In experiments on CsGeI3 (R3m), the band gap is 1.6 eV. Calculations on CsGeI3 (R3m) (on the r2SCAN+rVV10 structure) with HSE06 yield a calculated band-gap energy of 1.07 eV. When TlHgCl3 (Pnma) is measured, the band gap is 2.74 eV (single crystal, 292 K, optical absorption edge). Calculations on TlHgCl3 (Pnma) (on the r2SCAN+rVV10 structure) with r2SCANh yield a calculated band-gap energy of 3.42 eV. Experiment gives K2Sn2S5 (C2/c) a band gap of 2.36 eV (monoclinic). Calculations on K2Sn2S5 (C2/c) (on the r2SCAN+rVV10 structure) with QSGW yield a calculated band-gap energy of 3.30 eV. With mTASK, we obtain for magnesium plumbide (Fm-3m, cubic) (r²SCAN-relaxed geometry) a calculated band-gap energy of 0.75 eV.